Al8As7P (Pmm2)
functional: GFN1-xTB (tight binding)
cell volume per atom: 21.6 Å³ per atom

LaGdCuO4 (I4mm), (001) in-plane biaxial strain of -1.5%
functional: GGA-PBE
cell volume per atom: 13.5 Å³ per atom

W2MoN3 (Imm2), (001) in-plane biaxial strain of +2.4%
functional: SevenNet-0 (machine-learned potential)
cell volume per atom: 10.6 Å³ per atom

ZrSn3O8 (P3m1)
functional: GGA-PBE
cell volume per atom: 30.0 Å³ per atom

AuSb2 (Pa-3)
functional: MACE-MPA-0 (machine-learned potential)
cell volume per atom: 26.0 Å³ per atom
lab value: volume = 24.60 Å³/atom (diffraction)

Ba2CaMoO6 (I4/m)
functional: PET-OMAD-S (machine-learned potential)
cell volume per atom: 14.5 Å³ per atom
lab value: Ba2CaMoO6 (Fm-3m): volume = 14.71 Å³/atom (diffraction)

MgZn3O4 (Cm), -2.4% biaxial strain in the (100) plane
functional: rigid-ion Morse (force field)
cell volume per atom: 11.5 Å³ per atom

brookite (TiO2), -3% strain applied along the [010] axis
functional: GFN1-xTB (tight binding)
cell volume per atom: 9.5 Å³ per atom
lab value: unstrained TiO2 (Pbca): volume = 10.72 Å³/atom (diffraction)